Computed values

In the lab, InSe (layered, R3m) shows an electron affinity of 4.45 eV (few layers). A 2D slab of ε-indium monoselenide (number of layers: 1) was studied in PBE+D3, where its electron affinity equals 4.42 eV.
Cu4ICl3 (space group P-43m, cubic) was studied in SCAN, where its hole mass (harmonic mean over directions) equals 0.787 m_e.
Sn2Si3Ge5 (space group R3m, rhombohedral) was studied in DFT-r2SCAN, where its lattice constant a equals 4.082 Å and its lattice constant c equals 50.16 Å.
A neutral S vacancy (site 3 of 7) in W4S7Te (space group P3m1, trigonal) (36-atom supercell) was studied in PBE+D3(BJ), where its mean outward shift of the defect site's first shell of neighbours equals -0.028 Å and its largest shift of a host atom equals 0.033 Å.
Within PBE+D3(BJ), As substituting for Se (site 3 of 4) in Zn4SSe3 (space group Cm) (16.7% As) is found to have a calculated widest gap near the Fermi level of 1.086 eV and a calculated gap between filled and empty levels of 0.000 eV.
Sb2AsPF (space group C2/m) was studied in PET-MAD-S 1.6 (machine-learned potential), where its volume equals 24.1 Å³/atom.
Within DFT (LDA), the (010) surface of Mg4SeTe3 (space group Cm) (6.8 Å film) is found to have an ionization energy of 5.92 eV.
A (110)-oriented surface of AuPdZn2 (space group Fm-3m, cubic) (8.8 Å thick layer) was studied in DFT-PBEsol, where its work function equals 4.87 eV.
A neutral Si-on-Ge antisite defect (site 2 of 4) in Ge4Si (space group C2/m, monoclinic) (30-atom simulation cell, Si-rich chemical potentials) was studied in DFT (LDA), where its defect formation energy equals 0.06 eV.
Within HSEsol, Sb substituting for Se (site 5 of 5) in CuBi2LaSe5 (space group P3m1) (1 in 20) (remark: doubtful) is found to have a net spin moment of the cell of 0.499 μB and a largest spin moment on one atom of 0.063 μB.
Within DFT-PBE, a Pt atom occupying a Ru lattice site in RuNiSi4 (space group P4/mmm, tetragonal) (sublattice concentration 1/4) is found to have a lattice constant a of 3.916 Å, a lattice constant c of 5.631 Å, a mean distance from the doped site to its 8 nearest neighbours of 2.504 Å and a change in volume per atom of 1.007 %.
A P atom occupying a C lattice site (site 3 of 5) in TaSi4C5 (space group P3m1, trigonal) (sublattice concentration 1/20) was studied in DFT-r2SCAN, where its substitution energy equals 0.07 eV.
AlGaN2 (space group P4/mmm) was studied in DFT-PBEsol, where its highest zone-centre vibration of the computed cell equals 641.3 cm⁻¹ and its energy of mixing from AlN and GaN in the Fm-3m structure equals 35.34 meV/atom.
A (10-11)-oriented surface of trigonal tellurium (space group P3_121, trigonal) (8.4 Å thick layer) was studied in MACE-MPA-0 (machine-learned potential) (remark: doubtful), where its surface energy equals 0.36 J/m2.
Within DFT-PBEsol, an Al atom occupying a Si lattice site in Ge3Si (space group R3m, rhombohedral) (sublattice concentration 1/7) (remark: doubtful) is found to have a substitution energy of 0.40 eV.
A (001)-oriented surface of β-TaNO (5.1 Å thick layer) was studied in DFT-PBEsol, where its surface energy equals 1.72 J/m2.
Within DFT-PBEsol, a neutral Ag vacancy (4-fold site) in LiAg3O2 (space group Ibam, orthorhombic) (24-atom supercell) is found to have a mean outward shift of the defect site's first shell of neighbours of 0.261 Å and a largest shift of a host atom of 0.269 Å.
Within DFT-PBEsol, the neutral N interstitial in L12 scandium trialuminide (space group Pm-3m, cubic) (32-atom supercell) is found to have a density of states within about 0.4 eV of the Fermi level of 0.354 states/eV per atom.
A Sb atom occupying a Si lattice site (site 7 of 13) in GeSi13 (space group R3m, rhombohedral) (2.56% Sb-doped) was studied in DFT-PBE, where its calculated widest gap near the Fermi level equals 0.471 eV and its calculated gap between filled and empty levels equals 0.000 eV.
A neutral Ti vacancy (site 2 of 2) in Ba2SrTi3O9 (space group Pmm2, orthorhombic) (30-atom supercell) was studied in DFT-PBE, where its largest spin moment on one atom equals 0.484 μB.
A Sn atom occupying an In lattice site in InGa3Se4 (space group P3m1, trigonal) (sublattice concentration 1/4) was studied in PBEsol+D3, where its calculated gap between filled and empty levels equals 0.000 eV.
A 2D slab of Fe2PCl (space group P4mm, tetragonal) (2 layers thick) was studied in rev-vdW-DF2, where its cleavage energy equals 0.44 J/m2.
Within DFT-r2SCAN, a (110)-oriented surface of tantalum pentoxide (Ta2O5) (space group Cmmm, orthorhombic) (11.1 Å thick layer) (remark: doubtful: it includes the strain energy of another functional's geometry) is found to have a surface energy of 0.74 J/m2.
A (001)-oriented surface of Mg3Zn2O5 (space group Immm, orthorhombic) (22.5 Å thick layer) was studied in PBEsol+D3(BJ) (remark: doubtful: it includes the strain energy of another functional's geometry), where its surface energy equals 2.69 J/m2.
Within WC, Sr2Pt3O8 (space group R-3m, rhombohedral) is found to have a hole mass (harmonic mean over directions) of 1.997 m_e.
Fe substituting for Al (site 5 of 5) in WMoAl10 (space group P312) (1 in 40) was studied in DFT-PBE, where its density of states within about 0.4 eV of the Fermi level equals 0.260 states/eV per atom, its spin polarisation near the Fermi level equals -3.50 % and its largest spin moment on one atom equals 2.291 μB.
Within DFT-PBEsol, a vanadium atom occupying a Zr lattice site (site 5 of 6) in Zr6Co4GeSi5 (space group Cm, monoclinic) (8.33% V-doped) is found to have a density of states within about 0.4 eV of the Fermi level of 0.745 states/eV per atom.
A neutral S vacancy (site 5 of 5) in Cd3Zn3S5Te (space group P3m1, trigonal) (36-atom supercell) was studied in DFT-PBE, where its calculated widest gap near the Fermi level equals 0.382 eV and its calculated gap between filled and empty levels equals 0.382 eV.
In the lab, undoped AlF3 (R-3c) shows a band gap of 11.0 eV (approximate value). Within mBJ, the neutral Li interstitial in ReO3-type aluminum fluoride (32-atom supercell) is found to have a calculated widest gap near the Fermi level of 10.73 eV and a calculated gap between filled and empty levels of 0.000 eV.
zinc-blende SnGe was studied in rev-vdW-DF2 (remark: doubtful), where its density of states within about 0.2 eV of the Fermi level equals 0.067 states/eV per atom.
Within DFT (LDA), a neutral C-on-W antisite defect in WSiC2 (space group R3m, rhombohedral) (28-atom supercell, elemental reference states) (remark: doubtful: it includes the strain energy of another functional's geometry) is found to have a defect formation energy of 2.38 eV.
Within DFT-PBEsol, a (010)-oriented surface of CsRb (space group P2_1/m, monoclinic) (16.8 Å thick layer) is found to have a calculated band gap of 0.00 eV.